At the rSCAN level, the (110) surface of zinc-blende gallium monophosphide (d_slab = 15.4 Å) shows an ionization potential (IP) of 5.64 eV. Experimentally, it has an ionisation energy of 6.01 eV ((110) face).